Computed values

ordered Cd0.5Hg0.5Se (space group R3m) | r2SCAN meta-GGA (remark: without LO-TO splitting) | highest Γ-point phonon frequency: 180 cm-1
K2HgSiS3Se (space group Cm) | r2SCAN meta-GGA | frequency of the lowest Γ-point optical mode (negative values denote imaginary frequencies): 43.47 cm-1 | orientationally averaged electronic relative permittivity εr,∞: 4.839 | long-wavelength index of refraction (isotropic average): 2.200
Tl3AsO4 (space group P63) | DFT (PBEsol) | cell parameter a: 8.664 Å | unit cell dimension c: 5.175 Å | ρ_calc: 7.424 g/cm3 | average nearest-neighbor distance: 2.011 Å [experiment: a = 8.526, c = 5.238 Å (single crystal, 298 K, single-crystal X-ray diffraction)]
LaYO3 (space group P-3m1), at 7.5 GPa | r2SCAN meta-GGA | cell parameter a: 3.759 Å | unit cell dimension c: 11.61 Å | ρ_calc: 6.447 g/cm3 | average nearest-neighbor distance: 2.317 Å | shortest O nearest-neighbour distance: 2.229 Å | distance from oxygen to the furthest atom in its first coordination sphere: 3.088 Å
Sc2YGaN4 (space group C2/m) | DFT (PBEsol) | electron effective mass: 0.31 m_e
NaAuS2 (space group P4/mbm) | PET-MAD-S 1.6+D3(BJ) (machine-learned potential) | formation energy per atom: -0.65 eV/atom
ordered PtAl0.25Ga0.75Ge (space group P-43m) | HSE06 hybrid DFT | formation energy per atom: -0.61 eV/atom
AgAuSn (space group R-3m) | AM05 | frequency of the lowest Γ-point optical mode (negative values denote imaginary frequencies): 45.32 cm-1
MnAlSn (space group Pnma) | PET-OMat-S (machine-learned potential) | Voigt–Reuss–Hill shear modulus: 54.80 GPa | Young's modulus E in the Hill approximation: 142.3 GPa | Poisson's ratio (Hill): 0.299 | aggregate compressional wave velocity VP: 5.213 km s⁻¹ | polycrystalline shear wave velocity: 2.792 km s⁻¹ | Debye temperature from elastic constants: 370.0 K
ZrIr7 (space group Fm-3m) | rev-vdW-DF2 (remark: doubtful: it includes the strain energy of another functional's geometry) | formation energy per atom: -0.34 eV/atom
W3S8O (space group Cmmm), at 4 GPa | DFT (PBEsol) | cell volume per atom: 24.9 A^3/atom
Cd2SnPbGe2P2As2 (space group P1) | PET-OMAD-S (machine-learned potential) | cell volume per atom: 23.8 A^3/atom
ZnAl2SnO6 (space group R3) | DFT (PBEsol) | formation energy per atom: -2.31 eV/atom
wurtz-stannite Ag2CdSiS4, -2.4% biaxial strain in the (010) plane | DFT (PBEsol) (remark: doubtful) | εs: 9.5
wurtzite ZnTe, +3% uniaxial strain along [0001] | DFT-LDA | cell volume per atom: 27.1 A^3/atom [experiment: unstrained ZnTe (P63mc): volume = 27.59 Å³/atom (diffraction)]
Rb3WO3F3 (space group R3) | optB88-vdW | formation energy per atom: -2.88 eV/atom
BeAu2GeO4 (space group I-4) | r2SCAN meta-GGA | formation energy per atom: -1.12 eV/atom
La2PtSe (space group R-3m) | SOGGA | formation energy per atom: -1.42 eV/atom
Y6BiO12 (space group R-3), -4.5% biaxial strain in the (11-20) plane | r2SCAN+SOC | cell volume per atom: 13.3 A^3/atom
Au4Si (space group I-42m) | WC | electronic DOS in a window of about ±0.4 eV centered on the Fermi energy: 0.149 states/eV per atom
ZnPd2Cu (space group Fm-3m), +1.6% biaxial strain in the (110) plane, other dimensions held | HSE03 | theoretical band gap: 0.00 eV
Ge4RuP4 (space group P1), -1.5% biaxial strain in the (001) plane | HSE06 hybrid DFT (remark: without LO-TO splitting) | highest Γ-point phonon frequency: 440 cm-1
VW3N4 (space group Amm2) | r2SCAN meta-GGA | total EPC strength λ: 0.881 | electronic mean free path ℓ at 300 K: 3.419 nm
Ba2RhVO6 (space group Fm-3m) | HSE06 hybrid DFT | theoretical band gap: 1.71 eV
Zn2GeO4 (space group Cmc21) | DFT (PBEsol) | highest phonon frequency at q = 0 for the cell used in the calculation: 672.8 cm-1
V3WRu2 (space group P4/mmm) | r2SCAN meta-GGA | electronic DOS in a window of about ±0.2 eV centered on the Fermi energy: 0.923 states/eV per atom | direction-averaged ωp: 3.928 eV | Drude plasma frequency for light polarized in the basal plane: 4.109 eV | c-axis Drude plasma frequency: 3.538 eV | directionally averaged resistivity–mean free path product: 10.64 10⁻¹⁶ Ω m² | ab-plane ρ × λ: 9.463 10⁻¹⁶ Ω m²
RbCdAsF6 (space group P312) | DFT (PBEsol) (remark: doubtful: the cell is unstable against strain in DFT) | elastic tensor component C11: -0.04 GPa | elastic tensor component C12: 91.07 GPa | elastic tensor component C13: 17.45 GPa | elastic tensor component C33: 23.88 GPa | elastic tensor component C44: 10.63 GPa
GaIn4N5 (space group I4/m) | HSE06 hybrid DFT | cell volume per atom: 11.9 A^3/atom
TiPtO4 (space group I41md) | DFT (PBEsol) | formation energy per atom: -1.83 eV/atom
BaRh2GeAs (space group Fmm2) | r2SCAN+SOC | electronic DOS in a window of about ±0.4 eV centered on the Fermi energy: 0.469 states/eV per atom
Cs2RuO2Cl4 (space group I4/mmm) | HSE06 hybrid DFT | theoretical band gap: 3.06 eV
Co2CuAl (space group Fm-3m), on the lattice of Rh2CuAl | HSEsol (remark: doubtful) | frequency of the lowest Γ-point optical mode (negative values denote imaginary frequencies): 181.1 cm-1